Computed values

CaIn$_{2}$Ir$_{4}$Ge$_{4}$, (001) slab, about 13 Å thick (on the ordered crystal's own axes), with Sn for the outermost Ge by r2SCAN → work function 4.74 eV
V5CuSi2 (space group P-4m2) by r2SCAN → calculated band gap 0.00 eV
Co$_{5}$Pt$_{2}$Pd (space group I4/mmm), Fe$_{Co}$ defect (next to 6 Co, 2 Pd and 4 Pt), 1 in 20 by r2SCAN → mean distance from the doped site to its 12 nearest neighbours 2.637 Å
InGa4As2Sb3 (space group I-4m2), (100) surface, 4.3 Å film by PBEsol → surface energy 0.46 J/m²
HgZn2S2Se (space group R3m), neutral S vacancy (next to 1 Hg and 3 Zn), 24-atom cell by vdW-DF-C09 → calculated widest gap near the Fermi level 0.515 eV, calculated gap between filled and empty levels 0.515 eV
K$_{5}$AuO$_{2}$Te (space group P4/mmm), neutral V$_{Te}$ defect, 36-atom cell, from the pure elements by HSE06 (remark: doubtful: it includes the strain energy of another functional's geometry) → defect formation energy 4.22 eV
Ag$_{2}$TcI$_{6}$ (space group R$\bar{3}$), freestanding sheet, 1 layer by r²SCAN+rVV10 → mean distance to the nearest neighbour 2.771 Å, height between the outermost atoms 3.139 Å, lattice constant a 7.241 Å
Nb$_{3}$VMo$_{2}$Si$_{2}$ (space group Pmm2) by PET-OMat-S (machine-learned potential) → bulk modulus 190 GPa
Ca$_{3}$Ir$_{2}$Si$_{4}$ (space group C2/m), Sr$_{Ca}$ defect (8-fold site), 1 in 9 by LDA → density of states within about 0.4 eV of the Fermi level 0.416 states/eV per atom
CrB-type NiB by HSE06 → density of states within about 0.4 eV of the Fermi level 0.196 states/eV per atom
Nb$_{2}$WRuO$_{8}$ (space group Cmmm) by PBEsol+DMFT → largest lasting moment of a d shell in the paramagnet 0.116 μB, largest instantaneous moment of a d shell 1.417 μB, mass enhancement of the quasiparticles 1.068
TaTiNb$_{5}$V$_{5}$ (space group P2/m) by PBEsol → density of states within about 0.4 eV of the Fermi level 1.515 states/eV per atom
MgYAl$_{4}$ (space group Immm), (100) surface plane, 4.5 Å film by MS-B86bl (remark: doubtful: it includes the strain energy of another functional's geometry) → surface energy 1.08 J/m²
NiMoO$_{4}$ (space group Cmcm), (110) surface plane, 4.7 Å film by r²SCAN+rVV10 (remark: doubtful: it includes the strain energy of another functional's geometry) → surface energy 0.76 J/m²
La2Cu2Ga (space group Immm), (100) surface, 6.4 Å film by r2SCAN → work function 3.06 eV
InAl4PSb4 (space group I-4) by MACE-MPA-0+D3(BJ) (machine-learned potential) → shear modulus (Hill average) 25.45 GPa, Young's modulus (Hill average) 66.80 GPa, elastic constant C11 87.94 GPa, elastic constant C12 42.95 GPa, elastic constant C13 48.55 GPa, elastic constant C33 78.19 GPa
Mg4Ni5Sn6 (space group Cm), neutral Mg vacancy (site 4 of 4), 45-atom cell, from the pure elements by PET-MAD-S 1.6 (machine-learned potential) → defect formation energy 1.97 eV
CuHgO$_{2}$ (space group C2/m) by MACE-MPA-0 (machine-learned potential) → volume 14.8 Å³ per atom
VTaO$_{4}$ (space group P2/c), neutral antisite vanadium on the Ta sublattice, 24-atom cell, from the pure elements by r²SCAN+D3(BJ) → defect formation energy 2.17 eV
CaYIr4 (space group F-43m), neutral Ir-on-Y antisite, 24-atom cell by HSE06 → density of states within about 0.4 eV of the Fermi level 0.500 states/eV per atom
Sc$_{6}$Sn$_{2}$Si (space group P$\bar{6}$2m) by PET-OMAD-S (machine-learned potential) → volume 21.7 Å³ per atom
Mn$_{2}$Ag$_{2}$AlS$_{6}$ (space group C2/m), (110) surface plane, 9.7 Å film by HSEsol → ionization potential 6.09 eV
Mg2GeO4 (space group Fd-3m) by mBJ → hole mass (harmonic mean over directions) 1.095 m_e
ordered Cd$_{0.5}$Zn$_{0.5}$In$_{2}$O$_{4}$ (space group C2/m), neutral Zn$_{i}$ defect, 28-atom cell, from the pure elements by r2SCAN → defect formation energy 2.02 eV
Ca$_{3}$Au$_{2}$Ga$_{7}$ (space group C2/m), Hf$_{Ca}$ defect (16-fold site), 1 in 9 by r2SCAN → density of states within about 0.4 eV of the Fermi level 0.326 states/eV per atom
ZnIn$_{2}$Se$_{4}$ (space group P$\bar{4}$2m), neutral Zn$_{In}$ defect, 28-atom cell, from the pure elements by PBEsol → defect formation energy 0.92 eV
ordered Hf$_{2}$Mo$_{0.5}$W$_{0.5}$Si$_{2}$ (space group P4/m) by HSE06 → volume 16.5 Å³ per atom
MgB$_{4}$ (space group Pnma) by r2SCAN → lattice constant a 5.482 Å, lattice constant b 4.380 Å, lattice constant c 7.398 Å [expt.: a = 5.464, b = 4.428, c = 7.472 Å (diffraction, on the paper's own axes)]
BaLa8Ir4 (space group P-1), neutral Ir vacancy (site 1 of 2), 26-atom cell by HISS → density of states within about 0.4 eV of the Fermi level 0.832 states/eV per atom
Ba2ScPd4Sb3 (space group P-4m2) by HSE06 → density of states within about 0.4 eV of the Fermi level 0.431 states/eV per atom
Fe$_{4}$Ir, (110) slab, about 9 Å thick ({310} on the underlying cubic axes) by PBEsol → net moment 2.22 μB per atom
ordered Hf$_{2}$TiSi$_{0.5}$Ge$_{1.5}$ (space group Amm2) by PET-OMat-S (machine-learned potential) → shear modulus (Hill average) 78.15 GPa, Young's modulus (Hill average) 196.8 GPa, highest zone-centre vibration of the computed cell 368.2 cm⁻¹, energy of mixing from Hf2TiSi2 and Hf2TiGe2 in the P4/mbm structure 0.477 meV/atom, Poisson's ratio (Hill average) 0.259, longitudinal speed of sound in a polycrystal 4.950 km/s